Calculations on Zr2Nb2AlGa (space group Cmcm) with HSE06 yield a bulk modulus K of 135 GPa. Calculations on PbGe2Te3 (space group Cm) with PBEsol yield a formation enthalpy of -0.16 eV per atom. With rMS-RPBEl, we obtain for AuAgO₂ (space group Pmmm, No. 47) (constrained to the AgCuO₂ lattice) an average DOS within approximately ±0.2 eV of the Fermi level of 0.271 states/eV per atom and an average vF of 3.471 10⁵ m/s. With r²SCAN, we obtain for Mo₃Ta (space group Immm, No. 71) (shear strain of +3% between the [010] and [001] directions) a wavenumber of the lowest-lying optical phonon at the Brillouin zone centre (negative if imaginary) of 164.2 cm^-1. Calculations on InScN₂ (space group P2/m, No. 10) with LDA yield a wavenumber of the lowest-lying optical phonon at the Brillouin zone centre (negative if imaginary) of 112.7 cm^-1. Calculations on Ba6S5Te (space group C2/m) with HSE06 yield a calculated band gap of 2.83 eV. Calculations on face-centered cubic palladium ((110) plane strained biaxially by +1.6%) with HSE06 yield an average volume per atom of 15.1 Å3/atom. In the lab, unstrained Pd (Fm-3m) shows a volume of 14.71 Å³/atom (diffraction). With r²SCAN+D3(BJ), we obtain for Sn₂S₃Se (space group C2/m, No. 12) a wavenumber of the lowest-lying optical phonon at the Brillouin zone centre (negative if imaginary) of 44.49 cm^-1. Calculations on ZnLaMg₄ (space group P4/mmm, No. 123) with r²SCAN-L yield an average volume per atom of 23.0 Å3/atom. Calculations on AgNa₂Sb (space group Cmcm, No. 63) with PBEsol yield a wavenumber of the lowest-lying optical phonon at the Brillouin zone centre (negative if imaginary) of 51.06 cm^-1, an average lattice thermal conductivity at room temperature of 1.218 W m⁻¹ K⁻¹ and a lattice thermal conductivity (κxx + κyy + κzz)/3 at room temperature with one isotope per element of 1.219 W m⁻¹ K⁻¹. Calculations on Nb₆TiZr₂ (space group Fmmm, No. 69) (under 6 GPa) with HSE06 yield an average volume per atom of 18.2 Å3/atom. Calculations on ZnCu₆Pt (space group P4/mmm, No. 123) with HSE06 (remark: doubtful: it includes the strain energy of another functional's geometry) yield a formation enthalpy of -0.14 eV per atom. Calculations on MnSrCs₂I₂Br₄ (space group I4/mmm, No. 139) with LAK yield a calculated band gap of 3.57 eV. With PBEsol, we obtain for Al₂GaCuLa (space group Imm2, No. 44) (constrained to the LaPdGaAl₂ lattice) an electron-phonon resistivity at 300 K of 17.6 μΩ-cm. With r²SCAN+D3(BJ), we obtain for Sn₂BaN₂ (space group R-3m, No. 166) a ρ of 6.867 g/cm³, a mean NN distance of 2.448 Å, a unit cell dimension a of 3.582 Å, a c of 26.29 Å and a mean bond length between the Ba site and its 6 nearest neighbours of 2.782 Å. With SevenNet-l3i5 (machine-learned potential), we obtain for Sn₂Ag₃Pd₃ (space group P-6m2, No. 187) a wavenumber of the lowest-lying optical phonon at the Brillouin zone centre (negative if imaginary) of 33.71 cm^-1. With r²SCAN, we obtain for AlMn₂Si (space group P4/mmm, No. 123) (remark: doubtful: the cells may be in different spin or electronic states, so their differences needn't come from the stated change) a largest local magnetic moment (spin contribution) of 1.430 μB. With HISS, we obtain for Ag₂KSbSe₄ (space group I-42m, No. 121) a calculated minimum direct band gap of 2.233 eV. Calculations on SnCu₂Te₃ (space group Imm2, No. 44) with PET-MAD-S 1.6 (machine-learned potential) yield a wavenumber of the lowest-lying optical phonon at the Brillouin zone centre (negative if imaginary) of 47.27 cm^-1. Calculations on In3SbTe2 (space group I4/mmm) with HSE06 (remark: without LO-TO splitting) yield an ω_max(Γ) of 122 cm^-1. With r²SCAN, we obtain for RuLu₂LiO₆ (space group P2₁/c, No. 14) (remark: doubtful) an effective mass of electrons of 1.04 m_0. With PBEsol, we obtain for ScYRb₂Se₃S (space group Pm, No. 6) (remark: doubtful) an effective mass of electrons of 0.59 m_0. With r²SCAN, we obtain for HfZr4TaN6 (space group P3m1) an average DOS within approximately ±0.4 eV of the Fermi level of 0.279 states/eV per atom. Calculations on GaPdYLa (space group Amm2, No. 38) with BEEF-vdW yield a formation enthalpy of -0.68 eV per atom.